[HISS] Magnéli phase O17Ti9, +2% equibiaxial strain in (010), other strain components zero: DOS near E_F (about ±0.4 eV) = 0.299 states/eV per atom
[HSE06] tetragonal MnN (I4/mmm), (100) in-plane biaxial strain of +1%: DOS near E_F (about ±0.4 eV) = 0.206 states/eV per atom, maximum local spin moment = 3.600 μB; vs lab value: unstrained MnN (theta-MnN, tetragonally distorted NaCl type, I4/mmm): ordered moment 3.3 μB (for Mn, 300 K, neutron powder diffraction)
[PBEsol] W6Os7 (R-3m): DOS near E_F (about ±0.4 eV) = 0.829 states/eV per atom
[r2SCAN] orthorhombic ordered InAs0.375Sb0.625 (C222): DOS near E_F (about ±0.4 eV) = 0.396 states/eV per atom
[LDA] tetragonal Mg3Pd12W (P4/mmm), 12 GPa: DOS near E_F (about ±0.4 eV) = 0.688 states/eV per atom
[r²SCAN+D3(BJ)] monoclinic ordered NiSe1.5S0.5 (C2/m), C2/m ordering, 29% unlike pairs: DOS near E_F (about ±0.4 eV) = 0.445 states/eV per atom, E_rel (reference: C2/m ordering, 42% unlike pairs) = -1.587 meV atom⁻¹
[r²SCAN+D3(BJ)-ATM] trigonal AlCu3Ga2Te6 (P31m): DOS near E_F (about ±0.4 eV) = 0.217 states/eV per atom
[LDA] TaNb5P6 (Amm2): DOS near E_F (about ±0.4 eV) = 0.359 states/eV per atom
[OFR2] orthorhombic GaRhZr (Pnma): DOS near E_F (about ±0.4 eV) = 0.579 states/eV per atom, ΔE relative to P-62m = 30.30 meV atom⁻¹
[PBEsol] tetragonal FeMnNi9Pt (P4mm): DOS near E_F (about ±0.4 eV) = 1.199 states/eV per atom, spin polarization near the Fermi level = -29.14 %, maximum local spin moment = 3.192 μB
[vdW-DF2] orthorhombic NbZn6Zr (Amm2): DOS near E_F (about ±0.4 eV) = 0.538 states/eV per atom
[r2SCAN] tetragonal Ge3Ni6SiW2 (I4mm): DOS near E_F (about ±0.4 eV) = 0.552 states/eV per atom
[HSE06] tetragonal Al2CoCuRu2Ti2 (P-4m2), P-4m2 ordering, 100% unlike pairs: DOS near E_F (about ±0.4 eV) = 0.294 states/eV per atom
[LDA] rhombohedral Al5AsGa3N7 (R3m): DOS near E_F (about ±0.4 eV) = 0.092 states/eV per atom
[PBEsol] tetragonal Cu4Pd (P4_2/m), (001) in-plane biaxial strain of -1.2%: DOS near E_F (about ±0.4 eV) = 0.331 states/eV per atom, E(ε) − E(0) = 1.951 meV atom⁻¹, average in-plane stress (tensile positive) = -1.883 GPa
[vdW-DF-cx] monoclinic La5Nb2O12 (C2/m), uniaxial strain ∥ [100]: +2.25%, transverse dimensions constant: DOS near E_F (about ±0.4 eV) = 0.114 states/eV per atom
[r2SCAN] SrCa2CuSi2O8 (P-3m1): DOS near E_F (about ±0.4 eV) = 0.182 states/eV per atom, spin polarization near the Fermi level = -100 %, maximum local spin moment = 0.731 μB
[r2SCAN] Ga2InNAs2 (P3m1): DOS near E_F (about ±0.4 eV) = 0.119 states/eV per atom
[PBEsol+SOC] rhombohedral Ce2Zn17 (R-3m): DOS near E_F (about ±0.4 eV) = 0.986 states/eV per atom, maximum local spin moment = 0.523 μB, largest orbital moment magnitude on any atom = 0.540 μB
[r2SCAN] Mo2WGa3O12 (C2/m): DOS near E_F (about ±0.4 eV) = 0.153 states/eV per atom
[r2SCAN] CaLa3Pt2Si2 (Cm): DOS near E_F (about ±0.4 eV) = 0.698 states/eV per atom, ΔE relative to the Pm configuration = 4.753 meV atom⁻¹
[TM] TiPt3S3Te4Se (Cm), +2.4% biaxial strain in the (100) plane: DOS near E_F (about ±0.4 eV) = 0.329 states/eV per atom
[r²SCAN+SOC] hexagonal GaGe2Ru3 (P6/mmm), P6/mmm ordering, 30% unlike pairs: DOS near E_F (about ±0.4 eV) = 1.113 states/eV per atom
[PBEsol] Ca3CoNb2O9 (P-3m1): DOS near E_F (about ±0.4 eV) = 0.244 states/eV per atom, spin polarization near the Fermi level = -64.32 %, maximum local spin moment = 2.567 μB